Simulation summary

Hf2Pd2Ni2ZnGa (P-4m2), 2 + 2 superlattice by MACE-MPA-0 (machine-learned potential) → volume per atom 15 Å³/atom
LaYFe2C4 (P1), (1+1) SL by PBEsol (remark: doubtful) → volume per atom 13 Å³/atom
CdHgTe2 (P4/mmm), (3+3) SL by PET-OMat-S (machine-learned potential) → volume per atom 29 Å³/atom
Sr2AlInSn3 (C2/m), 2 + 2 superlattice by SevenNet-l3i5 (machine-learned potential) → volume per atom 30 Å³/atom
Co8NiPd (Pmmn), (2+2) SL by EAM (force field) → volume per atom 12 Å³/atom
ZrNbMo2Si2 (Pmn2_1) by PET-MAD-S 1.6 (machine-learned potential) → volume per atom 16 Å³/atom
Pd5Sn (Cmmm) by PBEsol → volume per atom 15 Å³/atom
Mg2TiVIr2Zn2 (P-4m2), (1+1) SL by SG4 → volume per atom 15 Å³/atom
TaRh (Pmma) by r2SCAN+rVV10 → volume per atom 16 Å³/atom
Rh8CuNi (P4/mmm), 1 + 1 superlattice by PBEsol → volume per atom 13 Å³/atom
Cu10AlIn (P-62m), (1+1) SL by MACE-MPA-0 (machine-learned potential) → volume per atom 13 Å³/atom
FePtCo2Mn8 (Pm) by MACE-MPA-0 (machine-learned potential) → volume per atom 12 Å³/atom
Mg2C (Fm-3m) by LDA → volume per atom 13 Å³/atom
HfTi2N (Cmc2_1) by PBEsol → volume per atom 15 Å³/atom
Zn2Cd2SSeTe2 (C2), (1+1) SL by PBEsol → volume per atom 27 Å³/atom
Pd4Ag2AlGa (Pmmm), (2+2) SL by HSE06 → volume per atom 15 Å³/atom
Sc2IrNi (Fm-3m) by HSE06 → volume per atom 16 Å³/atom
Sc2Pt2Pd2ZnCd (P-4m2), (1+1) SL by r2SCAN → volume per atom 16 Å³/atom
TiPdGe (Pnma) by r2SCAN → volume per atom 15 Å³/atom [measured: TiPdGe (P-62m): volume 15.52 Å³/atom (293 K, diffraction)]
HfTiNi3CuGa2 (P3m1), 1 + 1 superlattice by PET-OMat-S (machine-learned potential) → volume per atom 14 Å³/atom
CsRbKCu3AsP (R3m), (2+2) SL by PBEsol → volume per atom 26 Å³/atom
Fe2Co2PtNi (P6mm), (1+1) SL by LDA → volume per atom 11 Å³/atom
Ti4AlGaO2 (P-3m1), (2+2) SL by HSE06 → volume per atom 13 Å³/atom
IrSnSe (P2_1/c) by r2SCAN → volume per atom 20 Å³/atom
MnCo3Al4 (P4/mmm) by PBEsol → volume per atom 12 Å³/atom
Sn3Ge3S2Se2Te2 (Pmn2_1), (2+2) SL by HSE06 → volume per atom 26 Å³/atom
HfZrNi2Au2Al2 (P-3m1), (2+2) SL by r2SCAN → volume per atom 16 Å³/atom
Cs6TeSe5 (P31m) by r2SCAN → volume per atom 47 Å³/atom
RhAuCd2In2 (P4/mmm), (2+2) SL by PET-MAD-S 1.6 (machine-learned potential) → volume per atom 22 Å³/atom
Pd2B (I4/mcm) by HSE06 → volume per atom 12 Å³/atom [measured: Pd2B (Pnnm): volume 12.47 Å³/atom (diffraction)]
ZrTiAl6 (I4mm), (1+1) SL by EAM (force field) → volume per atom 18 Å³/atom
AgCuAlGaSe2Te2 (P2), (2+2) SL by PET-OMat-S+D3(BJ) (machine-learned potential) → volume per atom 26 Å³/atom